Computed values

Compound, Space group, System, lab value, Method, Remark, Result
beryllium magnesium sulfide (BeMg3S4), I-42m, -, -, B3LYP+SOC, -, calculated energy gap 5.07 eV
VNbCSn, P-3m1, -, -, OFR2, -, DOS near EF (about ±0.2 eV) 0.556 states/eV per atom
Zn3AsCl2I, Pm, -, -, r²SCAN, -, lowest zone-center optical phonon frequency (negative if imaginary) 43.43 1/cm; mean clamped-ion dielectric constant 4.680; n∞ (orientational average) 2.163
Ga3N2Sb, Cm, -, -, LDA, -, DOS near EF (about ±0.4 eV) 0.186 states/eV per atom
lead tungsten oxide, Cmcm, -, -, PET-MAD-S 1.6 (machine-learned potential), -, structural energy difference relative to the I41/a form 66.49 meV per atom
In3Al2P2Sb3, R3m, -, -, LDA, -, E_form -0.18 eV atom⁻¹
Sr-Cu-Al compound Sr2CuAl, R3m, -, -, MACE-MPA-0 (machine-learned potential), -, K0 19 GPa
L10 NiPd, P4/mmm, -, -, PET-OMat-S (machine-learned potential), -, cell volume per atom 13.2 Å3/atom
gold mercury tin telluride (Au2HgSnTe4), I-42m, -, -, HSE03, -, calculated energy gap 0.00 eV
BeHg3Te2S2, Cmm2, -, -, HISS+SOC, -, cell volume per atom 26.3 Å3/atom
CsRb2InBr3Cl, Pm, "under biaxial strain of +1.6% in the (001) plane, other dimensions fixed", -, GGA-PBEsol, without LO-TO splitting, highest phonon wavenumber at q = 0 (without LO–TO splitting) 127 1/cm
CaHgAsCl, R-3m, -, -, LDA, -, lowest zone-center optical phonon frequency (negative if imaginary) 35.39 1/cm
silver lanthanum ruthenium germanide (AgLaRu2Ge2), P4mm, -, -, r²SCAN, -, E_form -0.47 eV atom⁻¹
La-Y-Rh-Cu compound LaYRhCu, Amm2, -, -, PET-OMat-S (machine-learned potential), -, K0 69 GPa
L10 IrMn, -, -, volume = 13.53 Å³/atom (diffraction), HSE, -, cell volume per atom 14.5 Å3/atom
Fe-Co-Ni compound FeCo3Ni2, P2/m, -, -, GGA-PBEsol, without LO-TO splitting, highest phonon wavenumber at q = 0 (without LO–TO splitting) 294 1/cm